DFT results

| crystal | space group | case | functional | remark | result | experiment |
|---|---|---|---|---|---|---|
| (100) MgCd₂S₃ surface | Cmc2₁ | 12.2 Å thick film | hybrid DFT (HSE06) | - | E_surf 0.39 J/m² | - |
| AlAs | - | Fe-for-Al substitution, 1 in every 27 substituted | mTASK | - | total spin magnetic moment of the cell 5 Bohr magnetons; highest spin moment of any atom 3.909 Bohr magnetons | - |
| MnFeZrSi₂ | I4̄m2 | Ti-for-Zr substitution, 1 in every 5 substituted | hybrid DFT (HSE06) | doubtful: it includes the strain energy of another functional's geometry | ΔE_sub 1.15 eV | - |
| (001) CrAg₈ surface | I4/mmm | 6.1 Å thick film | DFT (r2SCAN) | - | E_surf 1.07 J/m² | - |
| Ga₂S₂Te | I4₁md | Fe-for-Ga substitution, 1 in every 16 substituted | DFT-PBEsol | - | total spin magnetic moment of the cell 5 Bohr magnetons; highest spin moment of any atom 3.366 Bohr magnetons | - |
| WPt8 | I4/mmm | (001) surface, 3.9 Å film | DFT-PBEsol | - | E_surf 2.37 J/m² | - |
| (112̄0) AuIn₄Sb surface | R3̄m | 9.2 Å thick film | HSE12s | doubtful | electronic DOS in a window of about ±0.2 eV centered on the Fermi energy 0.301 states/eV per atom | - |
| (001) Mg₄Co surface | C2/c | 11.7 Å thick film | hybrid DFT (HSE06) | - | magnetic moment per atom 0.31 Bohr magnetons per atom | - |
| Zr₄InBi | Cmmm | - | DFT (r2SCAN) | - | calculated band gap E_g 0.00 eV | - |
| Sr₂Mn₄SiGe₃ | Amm2 | - | DFT (r2SCAN) | - | formation enthalpy -0.45 eV per atom | - |
| (010) TiCu₃O₄ surface | Cm | 7.3 Å thick film | DFT-PBEsol | - | E_surf 0.61 J/m² | - |
| Zr₃MoRu₂Si₃ | Amm2 | - | DFT (LDA) | doubtful: it includes the strain energy of another functional's geometry | formation enthalpy -0.90 eV per atom | - |
| (100) Ca₆AuAg surface | I4/mmm | 10.4 Å thick film | DFT-PBEsol | - | electronic DOS in a window of about ±0.2 eV centered on the Fermi energy 0.889 states/eV per atom | - |
| Hf₆PtIn₂ | P6̄2m | neutral native In interstitial, relative to the pure elements, supercell of 27 atoms | r2SCAN+D3(BJ)-ATM+SOC | doubtful: it includes the strain energy of another functional's geometry | formation energy E_f 3.37 eV | - |
| YRh₂Zn₃ | P6/mmm | - | N12 | - | electronic DOS in a window of about ±0.4 eV centered on the Fermi energy 0.648 states/eV per atom | - |
| TaPt2 | Pnma | - | DFT-PBEsol | - | cell volume per atom 15.6 Å³/atom | TaPt2 (Cmcm): volume = 15.90 Å³/atom (diffraction) |
| TaMnRuGa | F-43m | - | hybrid DFT (HSE06) | - | magnetic moment per atom 0.25 Bohr magnetons per atom | - |
| YCuS₂ | P3m1 | - | DFT-PBEsol | - | cell volume per atom 19.5 Å³/atom | YCuS2 (Pnma): volume = 21.06 Å³/atom (diffraction) |
| Fe₄Co₂SnSi | P4̄m2 | Mn-for-Fe substitution (13-fold site), 1 in every 16 substituted | DFT (r2SCAN) | - | electronic DOS in a window of about ±0.4 eV centered on the Fermi energy 0.579 states/eV per atom; DOS spin polarization near E_F -33.65 %; total spin magnetic moment of the cell 49.21 Bohr magnetons; highest spin moment of any atom 3.310 Bohr magnetons | - |
| Gd2Te3 | Pnma | - | hybrid DFT (HSE06) | - | highest spin moment of any atom 6.896 Bohr magnetons | - |
| InVSe2 | P-6m2 | - | DFT (r2SCAN) | - | cell volume per atom 21.8 Å³/atom | - |
| Ni3Cu3Al2 | P3m1 | - | MS-PBEl | doubtful: it includes the strain energy of another functional's geometry | formation enthalpy -0.05 eV per atom | - |
| Ba2FeSe | P21/m | - | SOGGA | - | calculated band gap E_g 0.00 eV | - |
| Hf2NbS3Te3 | P3m1 | Sb substituting for Te (site 2 of 3), 1 in 12 | HSE03 | - | electronic DOS in a window of about ±0.4 eV centered on the Fermi energy 0.387 states/eV per atom | - |